Simulation summary

According to r2SCAN, a (10-10) slab of Y3Rh2In3 (space group P-62m, hexagonal) has a surface formation energy of 1.16 J/m^2.
According to r2SCAN+rVV10, GdUTe6 (space group Amm2, orthorhombic) (remark: the magnetic order is undecided) has a maximum magnetic moment on an individual atom of 7.07 μB, a magnetization of 0.13 T, an absolute DOS spin polarization at EF of 39 % and an energy of the lowest non-ferromagnetic order relative to the ferromagnetic state of -2 meV per magnetic atom.
According to r2SCAN, a (10-12) slab of η-MgZn2 has a surface formation energy of 1.01 J/m^2.
At the LDA level, hexagonal chromium disilicide shows a bulk elastic modulus of 220 GPa. Experiment gives it a bulk modulus of 172 GPa (single crystal).